Calculated properties

1. Ag3NbSe2Te2 (Cmm2), neutral Ag-on-Nb antisite, 32-atom cell: HISS (remark: doubtful: the moment doesn't fit the electron count, so bands are partly filled on this k-mesh) computed widest gap near the Fermi level 1.054 eV, computed gap between filled and empty levels 0.000 eV, net spin moment of the cell 3.75 μB, largest spin moment on one atom 0.496 μB
2. BSe, neutral B-on-Se antisite in a sheet, 36-atom cell: TM computed widest gap near the Fermi level 1.723 eV, computed gap between filled and empty levels 0.000 eV
3. CsLaTe2 (R-3m), Va_La^{×} center, 28 atoms per supercell: HSE06 computed widest gap near the Fermi level 1.873 eV, net spin moment of the cell 3 μB, largest spin moment on one atom 0.373 μB
4. tetragonal LaVO4 (I41/amd), Al_V center, 1 in every 8 substituted: DD-r2SCANH (remark: doubtful: the run may have ended in a false, metastable or unconverged electronic or spin state) computed widest gap near the Fermi level 3.007 eV, computed gap between filled and empty levels 0.000 eV; vs lab value: undoped LaVO4 (monoclinic monazite, P21/c): band gap = 3.5 eV (powder)
5. trirutile ZnTa2O6, Ca_Ta center, 1 in every 8 substituted: PBEsol (remark: doubtful: the moment doesn't fit the electron count, so bands are partly filled on this k-mesh) computed widest gap near the Fermi level 2.791 eV, computed gap between filled and empty levels 0.000 eV; vs lab value: undoped ZnTa2O6 (Pbcn): band gap = 4.36 eV
6. ScInS2 (P63/mmc): r2SCAN computed widest gap near the Fermi level 0.670 eV, computed gap between filled and empty levels 0.670 eV
7. RaPdO2 (Cmcm), Sr_Ra center, 25% Sr doping: HSE06 computed widest gap near the Fermi level 2.603 eV, computed gap between filled and empty levels 2.603 eV
8. monazite-type BiPO4: HSE06 computed widest gap near the Fermi level 5.387 eV, computed gap between filled and empty levels 5.387 eV; vs lab value: optical gap = 3.8 eV (from a Tauc plot for an indirect gap, at an unstated temperature, by diffuse reflectance, on a powder)
9. Cs4SSe (R-3m): LDA computed widest gap near the Fermi level 1.602 eV, computed gap between filled and empty levels 1.602 eV
10. Sr2InSbO6 (C2/m), Va_O^{×} center (4-fold site), 30 atoms per supercell: DSH computed widest gap near the Fermi level 3.424 eV, computed gap between filled and empty levels 3.424 eV; vs lab value: Sr2InSbO6 (P21/c): optical gap = 4.0 eV (roughly, leaving aside a weak absorption at lower energies, at room temperature, by diffuse reflectance, on a powder)
11. Cd7ZnSe5Te3 (Pm), Cl_Se center (site 2 of 5), 1 in every 10 substituted: r2SCAN+rVV10 computed widest gap near the Fermi level 0.803 eV, computed gap between filled and empty levels 0.000 eV
12. HfZr2SSe5 (P3m1): HSE06+D3(BJ) computed widest gap near the Fermi level 1.058 eV, computed gap between filled and empty levels 1.058 eV